First-principles data

| crystal | space group | system | method | remark | result | experiment |
|---|---|---|---|---|---|---|
| triclinic BaSiTe₃ | P1̄ | - | HSE06 | - | volume 38 Å³/atom | - |
| BaAg2SnS2Se2 | C2 | +2% biaxial strain in the (001) plane | PBEsol | - | energy relative to the unstrained cell 3.070 meV/atom; mean in-plane stress, positive in tension 0.942 GPa | - |
| triclinic MgAgLiSiSe₃Te | P1 | - | MACE-MPA-0 (machine-learned potential) | - | bulk modulus 35 GPa | - |
| monoclinic AlScY₄N₆ | C2/m | - | AK13 | - | electron effective mass 0.34 m_e | - |
| cubic SnSr₆GeNF | F4̄3m | - | PBEsol+D3(BJ) | - | volume 26 Å³/atom | - |
| triclinic ordered Al₀.₅Ga₁.₅S₃ | P1 | - | PET-OMat-S+D3(BJ) (machine-learned potential) | - | volume 21 Å³/atom | - |
| orthorhombic Pd₂Nb₅Hf | Immm | +1% equibiaxial strain in (100) | PBEsol | - | density of states within about 0.2 eV of the Fermi level 1.035 states/eV per atom; energy relative to the unstrained cell 1.243 meV/atom; mean in-plane stress, positive in tension 1.205 GPa | - |
| Zr3N2S | P63/mmc | - | PBEsol | - | elastic constant C33 376.4 GPa; elastic constant C44 177.9 GPa; Poisson's ratio (Hill average) 0.244; longitudinal speed of sound in a polycrystal 7.628 km/s; transverse speed of sound in a polycrystal 4.441 km/s; elastic Debye temperature 616.6 K | - |
| kesterite NiCu₂GeS₄ | - | - | vdW-DF-cx | - | density of states within about 0.2 eV of the Fermi level 0.762 states/eV per atom | - |
| cubic AlNiFeTa | F4̄3m | - | r2SCAN | without LO-TO splitting | highest zone-center phonon 320 cm-1 | - |
| monoclinic Au₂Te₂Se | C2/m | - | r2SCAN | - | bulk modulus 83 GPa | - |
| monoclinic BiLaLi₂S₄ | P2/m | - | PBEsol | - | transverse speed of sound in a polycrystal 2.251 km/s; elastic Debye temperature 268.4 K | - |
| hexagonal AlHfTi₆ | P6̄m2 | (0001) in-plane biaxial strain of +1%, no out-of-plane cell relaxation | r2SCAN | without LO-TO splitting | highest zone-center phonon 272 cm-1 | - |
| triclinic Si₂MoWO₁₀ | P1̄ | - | PBEsol | - | mean electronic relative permittivity 5.188; long-wavelength refractive index (mean over directions) 2.278 | - |
| ZrNbRuC | P-6m2 | - | r²SCAN-L | - | formation energy -0.5 eV/atom | - |
| In3Ga3S3Te2Se | P31m | - | PET-OMat-S+D3(BJ) (machine-learned potential) | - | formation energy -0.4 eV/atom | - |
| tetragonal PtWGe | P4/nmm | - | HSE06 | - | density of states within about 0.2 eV of the Fermi level 0.489 states/eV per atom | - |
| monoclinic Cu₂Ba₂SSe₂ | C2/m | - | HLE17 | - | electron effective mass 0.63 m_e | - |
| orthorhombic indium phosphate (InPO₄) | Cmmm | shear strain of +3.6% between the [010] and [100] directions | PBEsol | - | energy relative to the unstrained cell 1.394 meV/atom; shear stress 1.365 GPa | - |
| MgZn4Se5 | I-4m2 | -3% biaxial strain in the (001) plane | r2SCAN | - | lattice constant a 3.920 Å; lattice constant c 29.67 Å; density 4.958 g/cm³; mean distance to the nearest neighbour 2.449 Å; shortest distance from Mg to its first shell of neighbours 2.536 Å; longest distance from Mg to its first shell of neighbours 2.536 Å | - |
| trigonal In₂Ni₂Co | P3m1 | - | r²SCAN+SOC | - | calculated band gap 0.0 eV | - |
| CrVO4-type gallium phosphate | - | - | r²SCAN+D3(BJ) | - | volume 10 Å³/atom | GaPO4 (P3121): volume = 12.60 Å³/atom (173 K, diffraction) |
| orthorhombic VAl₂Ga₃Fe₆ | Immm | - | MACE-MPA-0 (machine-learned potential) | - | volume 12 Å³/atom | - |
| cubic AgNi₄Zr | F4̄3m | - | PET-OMAD-S (machine-learned potential) | - | volume 13 Å³/atom | - |